Calculated properties

- titanium aluminum nitride (Ti2AlN) (P63/mmc), interstitial cobalt diffusion: HSE06 on r²SCAN geometries (remark: not checked against measurements; a hybrid on so coarse a k-mesh is unreliable in a metal) migration barrier (within the (001) plane) 0.43 eV
- CoCp2 adsorbed on bare anatase TiO2(101), coverage 0.86 × 10¹⁴ cm⁻², molecular state: HSE06-D3//r²SCAN+rVV10 (remark: not checked against measurements; the program warned about an electronic state; the gap nearly closes, so it's sensitive to the cell and method) adsorption energy (negative if bound) -0.83 eV
- CaIn (Pm-3m), r2SCAN structure: HSE06 (remark: the lattice has imaginary phonons at 295 K in one or more functionals) product ρλ of resistivity and mean free path (constant mean free path) 12.4 ×10⁻¹⁶ Ω m²
- amorphous InGaZnO4 of low density (5.53 g/cm³), In atom (neighbours O at 2.04, 2.15, 2.17, 2.21 and 2.26 Å; nearest metal In at 3.07 Å; 4.82 Å from the defect) at an O vacancy (charge +1; the missing O was bonded to 1 In and 2 Ga; nearest metals Ga at 1.7 Å, In at 1.8 Å, Ga at 2.5 Å, Zn at 3.4 Å and In at 3.4 Å): r2SCAN (remark: not checked against measurements; a learned potential made the glass; this method's Ga and In couplings were 30 to 70% too small in two measured radicals; the isotropic part lacks core polarization; this form is never the stable one in HSE06) isotropic ¹¹⁵In hyperfine coupling 139 MHz, principal ¹¹⁵In hyperfine value (smallest in size) 135 MHz, principal ¹¹⁵In hyperfine value (middle in size) 135 MHz, principal ¹¹⁵In hyperfine value (largest in size) 147 MHz
- c-Si, scandium at an interstitial site, lowest-energy structure taken separately for each charge: DD-r²SCAN transition level above valence band (+3/+2) 0.07 eV, pressure coefficient of the transition level's height above the valence band (+3/+2) -11 meV/GPa, pressure coefficient of the transition level's depth below the conduction band (+3/+2) -6 meV/GPa
- substrate-free Hf0.5Zr0.5O2 film 8 cation layers thick, cut parallel to the (100) plane of the monoclinic P21/c crystal, bare, with alternating planes of hafnium and zirconium: r²SCAN+rVV10 (remark: not checked against measurements; the k-mesh can miss a band edge) ionisation energy (mean of both faces) 7.53 eV, electron affinity (mean of both faces) 3.54 eV, computed band gap (counting any surface states) 3.98 eV
- Ge (Fd-3m), Ge-site V at the (111) ESF, q = +1: r²SCAN (VASP) (remark: not checked against measurements; the charge may not stay on the guest) segregation energy (on the site nearest the fault plane, negative if bound) -0.008 eV, segregation energy (on the lowest site near the fault, negative if bound) -0.024 eV
- single Cu adatom on Mo(110) with 0.25 ML In substituted into the top layer: r²SCAN+rVV10 (remark: the added element's arrangement is assumed) distance to the nearest Mo atom (at the easiest hop's saddle) 2.36 Å, height above the clean surface's outermost atom (at the easiest hop's saddle) 1.57 Å, Bader charge (at the easiest hop's saddle) -0.13 e, magnitude of its Hirshfeld spin moment (at the easiest hop's saddle) 0.00 μB
- tantalum carbide (TaC) (Fm-3m), molybdenum diffusion by exchange with a vacancy, on the Ta sublattice, in a pair with one Ta vacancy: r2SCAN Bader charge of Mo (in the lowest state) 1.34 e, magnetic moment of Mo (in the lowest state) 0.0 μB, relaxation volume (in the lowest state) -3.4 Å³, shortest Mo-C distance (in the lowest state) 2.19 Å
- elementary step AlH(CH3)2Cl* + Ti(CH3)Cl2* → Al(CH3)2Cl* + TiH(CH3)Cl2* on the Al-terminated (110) surface of γ-TiAl: rev-vdW-DF2 (remark: the saddle is only one stage's, and another may be higher; the barrier may be far too high, as the path may not begin at the reactant's lowest pose; the path may not begin at the reactant's pose; DFT didn't follow the whole path) Al-H distance in the transition state (breaking bond) 1.82 Å, H-Ti distance in the transition state (forming bond) 2.61 Å, magnitude of the transition state's imaginary frequency (rigid slab) 361 cm-1, net Bader charge on the adsorbate in the transition state -2.22 e, zero-point correction to the forward barrier 0.02 eV
- gas-phase oxidative-addition pathway from Mo(CO)5 + CH3CH2I to Mo(C2H5)I(CO)5: ωB97X-D3(BJ) Hirshfeld charge on the Mo in the first reactant 0.27 e, C-I distance (reacting bond in the second reactant) 2.13 Å, C-I Mayer bond order (reacting bond in the second reactant) 1.03, Hirshfeld charge on the C at the reaction site in the second reactant -0.08 e
- O⁻ + ReO(OH) dissociation channel of isolated ReO2(OH)⁻: ωB97M-V//ωB97X-D3(BJ) (remark: not checked against measurements) dissociation energy at 0 K 7.16 eV
- the gas-phase dissociation BHF → BF + H: CCSD(T)//ωB97X-D3(BJ) (remark: not checked against measurements) bond dissociation energy at 0 K 1.95 eV
- H_i in a-In-Ga-Zn-O (In:Ga:Zn = 2:3:1), structure 2, 174 atoms per cell, EF = EC, μ = ½E(H2): DD-PBE0 (remark: a learned potential made the glass; not checked against measurements; includes a lasting rearrangement of the glass) formation energy at the most stable site (charge -1, as a hydroxyl beside two trapped electrons) -0.43 eV
- CH3NH* → CH3N* + H* on Ru(0001): harmonic transition-state theory on optB88-vdW//rev-vdW-DF2 (remark: the same calculation in rev-vdW-DF2 missed its lab check on barriers) log10 of the forward rate constant in s⁻¹ (200 °C) 7.4, log10 of the forward rate constant in s⁻¹ (300 °C) 8.4, log10 of the forward rate constant in s⁻¹ (400 °C) 9.1, log10 of the backward rate constant in s⁻¹ (300 °C, per site at unit coverages) 0.2
- uncovered (111) face of iridium, C atom (bonded to O, and to Ir of the surface) of intact adsorbed CO, at a coverage of 0.98/nm²: r²SCAN on r²SCAN+rVV10 geometries Bader charge of C (ground state) 1.02 e, Bader charge of C (with the core hole, counting its charge) 0.30 e, adsorbate's gain of Bader electrons with the core hole (which overstates the charge transfer) 1.08
- baddeleyite (ZrO2), arsenic at the oxygen position, 4e Wyckoff site with mixed coordination by zirconium (3) and oxygen (1), ⟨d⟩ = 2.21 Å over all neighbours: G0W0 from r²SCAN + r²SCAN relaxation energies (remark: the host's gap may be too narrow; not converged with the cell's size; not checked against measurements) transition level above valence band (+3/+1) 2.75 eV, transition level above valence band (+1/-1) 3.53 eV
- a-InGaO (In:Ga = 1:5), O vacancy holding two H (charge +1; as two H on metals; the missing O was bonded to 1 In and 3 Ga; nearest metals Ga at 2.1 Å, Ga at 2.3 Å, In at 2.3 Å, Ga at 2.9 Å and In at 3.6 Å): LAK on r²SCAN geometries (remark: not checked against measurements; a learned potential made the glass; the structure isn't a minimum in HSE06; this form is never the stable one in HSE06) standard deviation of the whole ESR pattern from In, Ga and H hyperfine splittings 23.1 mT, standard deviation of the whole ESR pattern from In, Ga and H hyperfine splittings (without the nucleus that adds most) 8.6 mT, participation ratio of the spin (as a share of a cell of about 180 atoms) 0.020
- the aqueous cleavage of the Si-N bond of Si(NH2)3-NH2 (a cluster model of silicon nitride) by NH2O⁻, 3 further explicit waters, etchant at 1 mol/L, associative path: PBE0-D3(BJ)/SMD//B3LYP-D4 (remark: this method missed its lab check; the change with temperature is unreliable; ωB97M-V's Si-N barriers are far below those from measured etch rates) log10 of the Eyring rate per bond in s⁻¹ (80 °C, 1 mol/L of etchant) 3.0
- free-standing (01-11) film of 4 cation layers cut from hexagonal (P-3m1) La2O3, Miller indices referred to a 3.9 × 3.9 × 6.1 Å cell, clean surface: r²SCAN+rVV10 (remark: the same calculation in HSE06 missed its lab check; the k-mesh can miss a band edge) ionisation energy (from the bulk band edge, mean of both faces) 5.17 eV
- Rh (Fm-3m), freestanding 0.76 nm thick membrane with (100) surface orientation, made, 4-atomic-layer slab, ordered N adsorption on the top side at a coverage of 6.9 × 10¹⁴ atoms/cm²: PBEsol on rescaled r²SCAN geometries density of states at the Fermi level (per atom of the conductor) 1.44 states/(eV atom)
- gas-phase dissociation SbMe2(iPr) → SbMe2 + iPr: PBE0-D3(BJ)//ωB97X-D3(BJ) (remark: not checked against measurements) bond dissociation energy at 0 K 2.14 eV
- NiAl intermetallic (Pm-3m), (4 0 1) facet, unreconstructed, vicinal to Al-terminated (100), most stable step-edge termination (PBEsol, mid-range chemical potentials), lowest-coordinated atom 8-fold Al, deficit of 0.5 Al atoms per period relative to bulk plus terraces: RPBE on rescaled PBEsol geometries (remark: not checked against measurements) work function 4.06 eV; vs measured: NiAl (CsCl structure (B2), Pm-3m): work function = 4.81 eV ((110) face, photoemission low-energy cutoff)
- silanol-terminated SiO2(101) in the α-cristobalite structure, αOH = 4.9 OH/nm² (single silanols only), reaction O-H* + NiCp2 → O-Ni(C5H5)* + CpH (first ligand exchange), 1.63 nm² surface cell: r²SCAN+rVV10 zero-point correction to the activation barrier (from the adsorbed state) -0.14 eV, zero-point correction to the transition-state energy (relative to the separated reactants) -0.14 eV, zero-point correction to the adsorption energy before reaction 0.01 eV, zero-point correction to the reaction energy (from the separated reactants to the separated products) -0.03 eV